Simulation summary

compound	space group	case	method	result	lab value
BaSnCuSe₃	P2₁/m, #11	+2% (010) biaxial strain, out-of-plane dimension fixed	HSE06	D(E) averaged from about 0.4 eV below to about 0.4 eV above EF 0.387 states/eV per atom	-
Ta₂WFe	P4/mmm, #123	FM ordering	HSE06	D(E) averaged from about 0.4 eV below to about 0.4 eV above EF 0.549 states/eV per atom; spin polarization near the Fermi level 20.25 %; maximum local spin moment 2.323 μ_B	-
WCr₁₀	C2/m, #12	under biaxial strain of +0.5% in the (010) plane	r²SCAN	D(E) averaged from about 0.4 eV below to about 0.4 eV above EF 0.665 states/eV per atom; E_strained − E_unstrained 1.137 meV per atom; average in-plane stress (tensile positive) 2.989 GPa	-
In4Ga3P5Bi2	R3m	-	optPBE-vdW	D(E) averaged from about 0.4 eV below to about 0.4 eV above EF 0.382 states/eV per atom	-
Ta₃Y₂S₆	R32, #155	-	AM05	D(E) averaged from about 0.4 eV below to about 0.4 eV above EF 0.583 states/eV per atom	-
Ni₂SbPO₈	Imm2, #44	-	r²SCAN	D(E) averaged from about 0.4 eV below to about 0.4 eV above EF 0.145 states/eV per atom; spin polarization near the Fermi level 72.12 %; maximum local spin moment 1.061 μ_B	-
Ti₅NbIr₆	Immm, #71	-	BEEF-vdW	D(E) averaged from about 0.4 eV below to about 0.4 eV above EF 0.652 states/eV per atom	-
AlB₅N₃P₃	Cm, #8	-	MS-B86bl	D(E) averaged from about 0.4 eV below to about 0.4 eV above EF 0.124 states/eV per atom	-
BaSb₅O₈	P4/m, #83	-	r2SCAN+D3(BJ)	D(E) averaged from about 0.4 eV below to about 0.4 eV above EF 0.166 states/eV per atom	-
RbFeCl₃	Pm3̄m, #221	-	r²SCAN	D(E) averaged from about 0.4 eV below to about 0.4 eV above EF 0.832 states/eV per atom; Voigt–Reuss–Hill shear modulus 21.96 GPa; Hill Young's modulus EH 55.58 GPa; maximum local spin moment 3.526 μ_B; Hill-averaged Poisson ratio 0.266; polycrystalline longitudinal sound velocity 4.479 km/s	RbFeCl3 (P63/mmc): ordered moment = 2 μB (for Fe, 1.6 K, neutron powder diffraction)
TaNb₂Ni₂Al₇	Cm, #8	under biaxial strain of +2% in the (100) plane	r²SCAN	D(E) averaged from about 0.4 eV below to about 0.4 eV above EF 0.595 states/eV per atom; E_strained − E_unstrained 10.65 meV per atom; average in-plane stress (tensile positive) 5.600 GPa	-
La3Ni2S6	I4/mmm	-1.2% biaxial strain in the (001) plane	PBEsol	D(E) averaged from about 0.4 eV below to about 0.4 eV above EF 0.563 states/eV per atom; E_strained − E_unstrained 3.375 meV per atom; average in-plane stress (tensile positive) -2.170 GPa	-
Nb8Co4SnSb3	Cm	-2.4% biaxial strain in the (100) plane	BEEF-vdW	D(E) averaged from about 0.4 eV below to about 0.4 eV above EF 0.928 states/eV per atom	-
TaNb₂Mo₂W₆	Cm, #8	under biaxial strain of -3% in the (100) plane	r²SCAN	D(E) averaged from about 0.4 eV below to about 0.4 eV above EF 0.419 states/eV per atom; E_strained − E_unstrained 46.34 meV per atom; average in-plane stress (tensile positive) -15.63 GPa	-
Fe2Pt3Al	Cmmm	no spin	MS0	D(E) averaged from about 0.4 eV below to about 0.4 eV above EF 0.929 states/eV per atom	-
Ir2CoPdSi2	P3m1	-1% biaxial strain in the (0001) plane	r²SCAN	D(E) averaged from about 0.4 eV below to about 0.4 eV above EF 0.495 states/eV per atom; spin polarization near the Fermi level -25.25 %; maximum local spin moment 1.650 μ_B; E_strained − E_unstrained 3.116 meV per atom; average in-plane stress (tensile positive) -3.651 GPa	-